First-principles data

DFT (PBEsol) gives ZnCd₄S₅ (I4̄m2, No. 119) (remark: without LO-TO splitting) a highest phonon wavenumber at q = 0 (without LO–TO splitting) of 302 cm^-1. BEEF-vdW gives CoNi₇ (R3̄m, No. 166) an average DOS within approximately ±0.2 eV of the Fermi level of 1.424 states/eV per atom, a spin polarization near the Fermi level of -74.07 % and a maximum spin magnetic moment on a single atom of 1.913 μB. PBEsol+SOC gives CsUF6 (R-3) a net magnetization of 0.1 μ_B/atom. DFT (PBEsol) gives Zn₂Pb₃STe₄ (R3m, No. 160) (pressure: 3 GPa) a calculated energy band gap of 0.0 eV. HSE06 hybrid DFT predicts that V2GaS4 (I41/amd) (-1% uniaxial strain along [110]) has a maximum spin magnetic moment on a single atom of 2.066 μB. HSE06+D3(BJ) gives BiPd₄Hf₄Sb₃ (Fmm2, No. 42) (fixed Hf₄Ni₄BiSb₃ cell) an average DOS within approximately ±0.4 eV of the Fermi level of 0.501 states/eV per atom. r2SCAN+D3(BJ) gives Sb6SeS5 (P1) (at 1 GPa) an a-axis length of 5.538 Å, a lattice parameter b of 7.396 Å, a c lattice constant of 8.575 Å, a theoretical density of 5.126 g/cm³, a mean NN distance of 2.534 Å and a minimum distance from Se to its nearest neighbors of 2.653 Å. DFT (PBEsol) gives In₃Ir₄Fe (P4/mmm, No. 123) (fixed FeIr₄Al₃ cell) an average DOS within approximately ±0.2 eV of the Fermi level of 0.780 states/eV per atom, a spin polarization near the Fermi level of -70.58 %, a GH of 81.30 GPa, a Young's modulus (Voigt–Reuss–Hill average) of 230.0 GPa, an elastic stiffness coefficient c11 of 650.0 GPa and an elastic stiffness coefficient c12 of 257.4 GPa. DFT (PBEsol) predicts that niobium diarsenide (C2/m, No. 12) ((100) biaxial strain, ε = -3%) has a calculated energy band gap of 0.0 eV. In experiments on unstrained NbAs2 (C2/m), the band gap is 0 eV (a metal, no gap). DFT (PBEsol) gives Mn₆HgS₇ (I4̄m2, No. 119) an average DOS within approximately ±0.4 eV of the Fermi level of 0.449 states/eV per atom, a spin polarization near the Fermi level of -30.50 % and a maximum spin magnetic moment on a single atom of 4.224 μB. r2SCAN meta-GGA gives Ga₄PBi₃ (R3m, No. 160) a formation energy from the elements of 0.0 eV atom⁻¹. SG4 predicts that CuMo8 (I4/mmm) has a V/N of 15 Å³/atom. MACE-MPA-0 (machine-learned potential) gives Al₃Co₂Fe₃ (R3m, No. 160) (pressure: 3 GPa) a V/N of 12 Å³/atom. DFT (PBEsol) predicts that Ca₃SO₆ (R3̄, No. 148) (fixed Ca₃SeO₆ cell) has an elastic stiffness coefficient c13 of 39.44 GPa, an elastic stiffness coefficient c33 of 203.6 GPa, an elastic stiffness coefficient c44 of 41.29 GPa, a Poisson's ratio (Voigt–Reuss–Hill average) of 0.265, a longitudinal acoustic velocity (polycrystalline average) of 6.604 km s⁻¹ and a polycrystalline shear wave velocity of 3.736 km s⁻¹. r2SCAN+SOC gives In₃VTi₄ (I4/mmm, No. 139) (+1% uniaxial deformation along [100]) a V/N of 18 Å³/atom. r2SCAN meta-GGA gives CoMgK₂H₆ (P3̄m1, No. 164) a V/N of 14 Å³/atom.